β-V2O5, +1.2% biaxial strain in the (001) plane by SCAN+rVV10 -> calculated smallest direct gap 2.028 eV; vs experiment: unstrained V2O5 (Pmmn): smallest direct gap = 2.3 eV (powder, diffuse reflectance)
monoclinic Ba2CuAgCd2S5 (Cm, No. 8), +2.25% biaxial strain in the (001) plane, other dimensions held by r2SCAN -> calculated smallest direct gap 1.190 eV
orthorhombic Zn3STe2 (Imm2, No. 44) by HSE06 -> calculated smallest direct gap 2.071 eV
hexagonal zinc sulfide ZnS (P63mc, No. 186), at 5 GPa by r2SCAN+D3(BJ) -> calculated smallest direct gap 2.976 eV; vs experiment: ZnS (β, F-43m) at ambient pressure: band gap = 3.66 eV